Computed values

vdW-DF3-opt1 run on YScIn2N4 [P4mm], +2% biaxial strain in the (001) plane, other dimensions held finished: calculated smallest direct gap = 0.690 eV
HSE06 run on Y₂Ag₂Se₃S [Cm], under an applied pressure of 2 GPa finished: calculated smallest direct gap = 2.604 eV
rev-vdW-DF2 run on Se₂S [C2], under biaxial strain of +2.4% in the (010) plane, other dimensions fixed finished: calculated smallest direct gap = 0.870 eV
WC run on Lu₃AgO₆ [P1̄] finished: calculated smallest direct gap = 1.107 eV
HSE06 run on Cs2PdH4 [P42/mnm], +1.2% uniaxial strain along [001] finished: calculated smallest direct gap = 4.176 eV
optB88-vdW run on AgCa2GaTe4 [I-42m] finished: calculated smallest direct gap = 1.293 eV
SCAN0 run on wurtzite indium(III) arsenide finished: calculated smallest direct gap = 1.305 eV; vs experiment: InAs (wurtzite, P63mc): band gap = 0.44 eV (nanostructure, 300 K, polarized photocurrent spectroscopy)
r²SCAN run on Na₂InAlSeS₃ [P1] finished: calculated smallest direct gap = 3.048 eV
TASK run on NbFeAs [F4̄3m] finished: calculated smallest direct gap = 1.642 eV
r²SCAN run on CdGePAs [I212121] finished: calculated smallest direct gap = 0.650 eV
HSE06 run on Pb5SnS4Se2 [P-3m1], +2.4% biaxial strain in the (11-20) plane finished: calculated smallest direct gap = 0.731 eV
r²SCANh run on Mg₂SnSiN₄ [I4̄2m], -3% [100] uniaxial strain finished: calculated smallest direct gap = 3.088 eV
HSE06 run on Ca₃Al₂Se₆ [R3] finished: calculated smallest direct gap = 2.507 eV
DD-PBE0+SOC run on BaPbS₂ [Pm], same cell size and shape as BaSnS₂ finished: calculated smallest direct gap = 1.576 eV
PBEsol+D3(BJ) run on B₃N₂P [I4̄m2], -2.4% strain along the [110] axis, no transverse cell relaxation finished: calculated smallest direct gap = 1.424 eV
LDA run on Zn2InNO2 [Cmc21], on the lattice of Zn2GaNO2 finished: calculated smallest direct gap = 0.602 eV